Simulation summary

With HSE06, we obtain for Si3Ge5 (space group Pmm2) a computed bandgap of 0.9 eV.
With PBEsol, we obtain for Ga2In2AsSb3 (space group R3m) a lowest Γ-point phonon frequency excluding acoustic modes (imaginary reported as negative) of 29.49 cm⁻¹.
Calculations on rhombohedral ScGaAl2O6 (space group R3m, #160) with HSE06 yield a computed minimum direct energy gap of 4.917 eV.
With r²SCAN, we obtain for tetragonal AlYPd2 (space group P4/mmm, #123) (constrained to the MgYPd2 lattice) an average nearest-neighbor distance of 2.827 Å and an average distance from the Al site to its 8 nearest neighbors of 2.770 Å.
With HSE06, we obtain for monoclinic Tl2PbI3Cl (space group Cm, #8) a formation energy of -0.9 eV per atom.
With SevenNet-0 (machine-learned potential), we obtain for tetragonal Pb3Hf2O7 (space group I4/mmm, #139) (remark: without LO-TO splitting) a highest-frequency Γ mode without LO–TO splitting of 696 cm⁻¹.
Calculations on orthorhombic Mn2Co3Al (space group Cmmm, #65) with HSE06 (remark: doubtful) yield a formation energy of -0.2 eV per atom.
With HSE06+D3(BJ), we obtain for trigonal Sc2H2IBr3 (space group P3m1, #156) a computed bandgap of 3.1 eV.
Calculations on RbK3Na2As2 (space group P3m1) (-3% uniaxial strain along [11-20]) with vdW-DF-cx yield a mean atomic volume of 32 A^3/atom.
Calculations on cubic AlN (space group F-43m, #216) (under biaxial strain of +1.5% in the (001) plane) with mBEEF yield a mean atomic volume of 10 A^3/atom. Experiment gives unstrained AlN (P63mc) a volume of 10.43 Å³/atom (diffraction).
Calculations on Zr2WTi3 (space group R-3m) with HSE06 yield a mean density of states in a window of roughly ±0.2 eV centred on E_F of 1.163 states/eV per atom.
With HSE06, we obtain for tetragonal SrIn4 (space group I4/mmm, #139) (constrained to the KIn4 lattice) a mean density of states in a window of roughly ±0.2 eV centred on E_F of 0.255 states/eV per atom.
With mBEEF, we obtain for α-quartz SiO2 (space group P3221, #154) (at a pressure of 12 GPa) a mean atomic volume of 11 A^3/atom. When SiO2 (P3221) at ambient pressure is measured, the volume is 12.58 Å³/atom (298 K, diffraction).
With HSE06, we obtain for orthorhombic HfIrCu (space group Cmcm, #63) a formation energy of -0.7 eV per atom.
With r²SCAN, we obtain for tetragonal AgScTe2 (space group P-4m2, #115) a mean atomic volume of 34 A^3/atom.
Calculations on monoclinic ordered K0.4Na0.6H (space group C2/m, #12) with GW (G₀W₀@r2SCAN) yield a computed bandgap of 5.8 eV.